Simulation summary

Q: What does r²SCAN+D4 give for AgIF4 [I4/mcm, No. 140]?
A: The calculated smallest direct band-gap energy E_g,dir is 2.06 eV.

Q: What does HSE06 give for K34Cd5SiO24 [P31m, No. 157]?
A: The calculated smallest direct band-gap energy E_g,dir is 2.88 eV.

Q: What does HSE06 give for cesium tellurate [Pnma, No. 62]?
A: The calculated smallest direct band-gap energy E_g,dir is 4.99 eV.

Experiment gives NaAsS2 (P21/c) a band gap of 2.23 eV.
Task: estimate the HSE06 result for NaAsS2 [C2/c, No. 15].
Answer: calculated smallest direct band-gap energy E_g,dir 2.07 eV

Task: estimate the HSE06 result for LiCu2TaTe4 [P-42m, No. 111].
Answer: calculated smallest direct band-gap energy E_g,dir 2.12 eV

Q: What does HSE06 give for W3Se2S4 [P-62m, No. 189]?
A: The calculated smallest direct band-gap energy E_g,dir is 2.02 eV.

When SrBiO2Cl (Cmcm) is measured, the band gap is 3.5 eV (powder).
Task: estimate the HSE06 result for SrBiO2Cl [I4mm].
Answer: calculated smallest direct band-gap energy E_g,dir 3.57 eV, crystallographic density D_x 5.90 g/cc and energy relative to competing phases 46 meV per atom

As measured, MgGeO3 (Pbca) has an optical gap of 5.68 eV (polycrystal, 295 K, diffuse reflectance).
Task: estimate the HSE06 result for clinoenstatite-type magnesium metagermanate.
Answer: calculated smallest direct band-gap energy E_g,dir 4.75 eV

Q: What does r²SCAN+rVV10 give for InTaOF4 [C2, No. 5]?
A: The calculated smallest direct band-gap energy E_g,dir is 3.49 eV.

Q: What does HSE06 give for thallium(I) oxide [P42/mnm, No. 136]?
A: The calculated smallest direct band-gap energy E_g,dir is 1.15 eV.

As measured, PbWO4 (scheelite, I41/a) has a band gap of 3.9 eV.
Q: What does HSE06 give for PWO [I41/amd, No. 141]?
A: The calculated smallest direct band-gap energy E_g,dir is 4.78 eV.

Experiment gives AgBiTe2 (rocksalt (B1), Fm-3m) a band gap of 0.3 eV.
Task: estimate the HSE06 result for AgBiTe2 [R-3m].
Answer: calculated smallest direct band-gap energy E_g,dir 1.39 eV

Task: estimate the HSE06 result for kyawthuite (BiSbO4) [C2/c].
Answer: calculated smallest direct band-gap energy E_g,dir 4.53 eV

Q: What does HSE06 give for Ca2AsI [R-3m, No. 166]?
A: The calculated smallest direct band-gap energy E_g,dir is 2.56 eV.

Q: What does HSE06 give for strontium chlorofluoride [P-62m, No. 189]?
A: The calculated smallest direct band-gap energy E_g,dir is 7.30 eV.

Experimentally, Cd0.5Ca0.5O (alloy, Fm-3m) has an optical gap of 2.83 eV.
Task: estimate the HSE06 result for CaCdO2 [R-3m, No. 166].
Answer: calculated smallest direct band-gap energy E_g,dir 3.92 eV

Task: estimate the HSE06 result for Cs2LiTl2Cl5 [I-4m2, No. 119].
Answer: calculated smallest direct band-gap energy E_g,dir 3.99 eV

Q: What does HSE06 give for RbLaO2 [R-3m, No. 166]?
A: The calculated smallest direct band-gap energy E_g,dir is 4.85 eV, the crystallographic density D_x is 5.39 g/cc and the energy relative to competing phases is -89 meV per atom.

Task: estimate the HSE06+D3 result for Ba2O(CN2) [R-3m, No. 166].
Answer: calculated smallest direct band-gap energy E_g,dir 4.10 eV, crystallographic density D_x 4.64 g/cc and energy relative to competing phases 40 meV per atom

Task: estimate the r²SCAN+D4 result for CdB7N7 [P-6].
Answer: calculated smallest direct band-gap energy E_g,dir 3.82 eV

Task: estimate the HSE06 result for Te6O11Cl2 [Cmcm, No. 63].
Answer: calculated smallest direct band-gap energy E_g,dir 4.20 eV

Task: estimate the HSE06 result for erbium phosphate [Cmcm, No. 63] (remark: 4f levels left out).
Answer: calculated smallest direct band-gap energy E_g,dir 6.91 eV

Task: estimate the HSE06 result for Cs2PdP2 [Cmcm, No. 63].
Answer: calculated smallest direct band-gap energy E_g,dir 1.82 eV

Q: What does r2SCAN give for BaIn2Te4 [Cccm, No. 66]?
A: The calculated smallest direct band-gap energy E_g,dir is 1.45 eV.

Q: What does HSE06 give for Te7O12F4 [C2, No. 5]?
A: The calculated smallest direct band-gap energy E_g,dir is 4.43 eV and the bandgap calculated with spin–orbit coupling (SOC) is 4.25 eV.

Task: estimate the HSE06 result for Ra2BaI3F3 [Pmmn].
Answer: calculated smallest direct band-gap energy E_g,dir 5.19 eV

In experiments on LiMgBi (F-43m), the band gap is 0.4 eV (antifluorite type).
Task: estimate the HSE06 result for half-Heusler LiMgBi [F-43m].
Answer: calculated smallest direct band-gap energy E_g,dir 1.09 eV, crystallographic density D_x 5.15 g/cc and energy relative to competing phases -73 meV per atom

Task: estimate the HSE06 result for silver tantalate [Cc, No. 9].
Answer: calculated smallest direct band-gap energy E_g,dir 3.28 eV

When NaSnAs (P63mc) is measured, the smallest direct gap is 0.76 eV (powder, diffuse reflectance) and the band gap is 0.65 eV (powder, diffuse reflectance).
Q: What does HSE06 give for NaSnAs [P63mc]?
A: The calculated smallest direct band-gap energy E_g,dir is 1.00 eV and the bandgap calculated with spin–orbit coupling (SOC) is 0.59 eV.

Task: estimate the r²SCAN+U result for rhombohedral La2NiMnO6 [R-3].
Answer: calculated smallest direct band-gap energy E_g,dir 2.39 eV

Q: What does HSE06 give for NdAlO3 [R-3c] (remark: 4f levels left out)?
A: The calculated smallest direct band-gap energy E_g,dir is 5.78 eV.

Task: estimate the HSE06 result for Ag5Hg4P8Cl5 [C2/m, No. 12].
Answer: calculated smallest direct band-gap energy E_g,dir 2.23 eV